DFT results

rubidium copper trichloride (100) surface (space group I4/mmm), 6.8 Å film
functional: HISS
calculated smallest valence-to-conduction band gap at the same k-point: 1.071 eV

HfTiS2Se2 (space group C2/m), sheet, 1 layer
functional: rVV10
remark: doubtful: the gap is so narrow that the bands may be crossed or inverted
calculated smallest valence-to-conduction band gap at the same k-point: 0.102 eV

MgCdZn3Te5, (010) film, about 9 Å thick (on the ordered crystal's own axes)
functional: HSE06
calculated smallest valence-to-conduction band gap at the same k-point: 2.779 eV

GaAlNP (space group Pmc21), (110) surface, 9.1 Å film
functional: HISS
calculated smallest valence-to-conduction band gap at the same k-point: 2.800 eV

S₆SnTiZr (space group R3), nanosheet, 1 layer
functional: LDA
calculated smallest valence-to-conduction band gap at the same k-point: 0.865 eV

Hf₃S₈Te₂Zr₂ (space group Cm), nanosheet, 1 layer
functional: HSE12
calculated smallest valence-to-conduction band gap at the same k-point: 0.947 eV

Hg₄MgTe₅ (010) surface (space group R3m), 6.9 Å film
functional: HSE06
remark: doubtful: the cell's symmetry or starting geometry may have kept it from a lower structure
calculated smallest valence-to-conduction band gap at the same k-point: 1.628 eV

O₃PtSr (110) surface (space group Cmcm), 6.1 Å film
functional: HISS+SOC
calculated smallest valence-to-conduction band gap at the same k-point: 2.639 eV

Sr2YTaO6 (space group P21/c)
functional: HISS+SOC
calculated smallest valence-to-conduction band gap at the same k-point: 6.347 eV
experiment: band gap 4.7 eV (powder, diffuse reflectance)

MgO₆Zn₅ (100) surface (space group C2/m), 6.4 Å film
functional: HISS
calculated smallest valence-to-conduction band gap at the same k-point: 3.401 eV

Al₂Cs₂P₂S (space group C2/m)
functional: LDA
calculated smallest valence-to-conduction band gap at the same k-point: 1.960 eV

wurtzite magnesium sulphide (112̄0) surface (space group P6₃mc), 10.1 Å film
functional: TASK
calculated smallest valence-to-conduction band gap at the same k-point: 5.832 eV